First-principles data

r²SCAN+rVV10 run on SnBrF in P2_1, monoclinic finished: calculated direct band gap = 3.09 eV
HSE06 run on Cu2CsCl3 in Cmcm, orthorhombic finished: calculated direct band gap = 3.66 eV [measured: Cu2CsCl3 (Cmcm): optical gap = 4.33 eV (film, 90 K, optical absorption)]
HSE06 run on NaTlAl2Te4 in I422 finished: calculated direct band gap = 2.66 eV
r²SCAN+rVV10 run on HfBa2S4 in I4/mmm, tetragonal finished: calculated direct band gap = 1.28 eV